First-principles data

We ran r2SCAN on tetragonal Ca2MnGe2O7 [P-42_1m, No. 113] and found that its largest on-site spin moment is 4.480 μB.

We ran HSE06 on Zn4MnSe4Te [I-4] and found that its largest on-site spin moment is 4.558 μB.

We ran PBEsol0 on eriochalcite (H4CuO2Cl2) (under an applied pressure of 5 GPa) and found that its largest on-site spin moment is 0.726 μB.

When monoclinic In2VF6 [C2/m, No. 12] (magnetic ordering: ferromagnetic) is calculated with BLYP, the largest on-site spin moment is 0.992 μB.

We ran r2SCAN on tetragonal W3MoCu2Co10 [P4/mmm, No. 123] (under an applied pressure of 5 GPa) (remark: doubtful: a reported test of magnetic order or of stability may not show what is said of it) and found that its largest on-site spin moment is 1.633 μB.

We ran HSE06 on Pb2FeTaO6 [P4/mmm] (-3.6% biaxial strain in the (110) plane, other dimensions held) (remark: not the ground state) and found that its largest on-site spin moment is 4.248 μB. In the lab, unstrained Pb2FeTaO6 (alloy, R3m) shows an ordered moment of 3.08 μB (for Fe, 10 K, neutron powder diffraction).

When PbFCl-type gadolinium oxychloride (under uniaxial strain of -1.5% in the [001] direction) is calculated with r2SCAN, the largest on-site spin moment is 6.754 μB, the strain energy per atom is 0.837 meV/atom and the σ_uniaxial (tensile > 0) is -0.904 GPa.

When rhombohedral Fe2InTaO6 [R3, No. 146] is calculated with r2SCAN (remark: doubtful: differences from other cells or methods may come from unequal k-meshes, smearings or other settings), the largest on-site spin moment is 3.525 μB.

When tetragonal MgMnSe2 [P-4m2, No. 115] is calculated with r2SCAN, the largest on-site spin moment is 4.316 μB.

When LuVNO [P4/mmm] (+4.5% biaxial strain in the (001) plane) is calculated with PBE0, the largest on-site spin moment is 2.526 μB.

When VNi7 [P-6m2] (on the lattice of HfNi7) is calculated with rVV10, the largest on-site spin moment is 0.100 μB.

We ran HISS on LuFeNO [P4/mmm] (spins up-down-up-down) and found that its largest on-site spin moment is 3.575 μB and its total energy with respect to the ferromagnetically initialised state is 0.048 meV per Fe atom.

When rhombohedral Sc2MnTiO6 [R3, No. 146] is calculated with r2SCAN+rVV10, the largest on-site spin moment is 4.441 μB.

We ran HSE06+D3(BJ) on orthorhombic neodymium tritelluride (NdTe3) [Cmcm, No. 63] and found that its largest on-site spin moment is 2.873 μB.

When orthorhombic HMnOBr [Cmc2_1, No. 36] is calculated with r2SCAN, the largest on-site spin moment is 4.539 μB.

When H2MnO2 [C2/m] is calculated with SCAN, the largest on-site spin moment is 4.553 μB. Measurements on H2MnO2 (P-3m1) find an ordered moment of 4.95 μB (powder, for Mn, low-temperature magnetic structure determination).

When monoclinic Cs4IrS4 [C2/m, No. 12] (under uniaxial strain of -1.5% in the [100] direction) is calculated with HLE17 (remark: not the ground state), the largest on-site spin moment is 1.436 μB.

We ran HSE06 on tetragonal barium iron tantalate (Ba2FeTaO6) [P4/mmm, No. 123] (lattice fixed to that of Sr2FeTaO6) and found that its largest on-site spin moment is 4.232 μB.

When triclinic Li6FeO4 [P1, No. 1] is calculated with r2SCAN, the largest on-site spin moment is 3.480 μB.

We ran RS-DDH on trigonal PbMn2Cl6 [P-31m, No. 162] and found that its largest on-site spin moment is 4.552 μB.

We ran HSE06+D3 on monoclinic C4H12Br4CuN2 [C2/c, No. 15] and found that its largest on-site spin moment is 0.561 μB.

When monoclinic cobalt metaborate (CoB2O4) [C2/c, No. 15] (90° magnetic spiral) is calculated with LDA, the largest on-site spin moment is 2.481 μB and the ΔE with respect to the parallel-spin start is 124.6 meV per Co atom.

When triclinic C10H24Cu2N4O8 [P-1, No. 2] (under an applied pressure of 1 GPa) is calculated with HSE06+D3(BJ) (remark: not the ground state), the largest on-site spin moment is 0.721 μB.

When WRe2S4Se2 [P-6m2] is calculated with HSEsol (remark: doubtful: a missing or small moment may come from starting with too little spin, or none), the largest on-site spin moment is 0.010 μB.

When trigonal LaGdGeN2O2 [P3m1, No. 156] is calculated with HSE06, the largest on-site spin moment is 6.847 μB.

When monoclinic CuGeF4 [C2/c, No. 15] (under an applied pressure of 6 GPa) is calculated with HSE06, the largest on-site spin moment is 0.824 μB.

When rhombohedral iron(III) bromide (FeBr3) [R-3, No. 148] is calculated with r2SCAN+SOC (remark: not the ground state), the largest on-site spin moment is 3.904 μB and the maximum on-site orbital magnetic moment (absolute value) is 0.055 μB. Experimentally, it has an ordered moment of 4.9 μB (single crystal, for Fe, 4.8 K, single-crystal neutron diffraction).

When monoclinic NaHoO2 [C2/m, No. 12] (P2/m ordering, 50% unlike pairs) is calculated with HSE06, the largest on-site spin moment is 3.954 μB.

When orthorhombic C6H15Cl3CuN2O [Pna2_1, No. 33] (under an applied pressure of 1.5 GPa) is calculated with HSE06+D3(BJ), the largest on-site spin moment is 0.688 μB.

When Mo2AuSe4 [Fd-3m] (on the lattice of Cr2AuSe4) is calculated with HSE03, the largest on-site spin moment is 2.371 μB.

We ran MS-B86bl on hexagonal thallium cobalt trichloride (TlCoCl3) [P6_3/mmc, No. 194] (parallel spins) and found that its largest on-site spin moment is 2.581 μB.

We ran HSE06 on trigonal PbMn2F6 [P-31m, No. 162] and found that its largest on-site spin moment is 4.640 μB.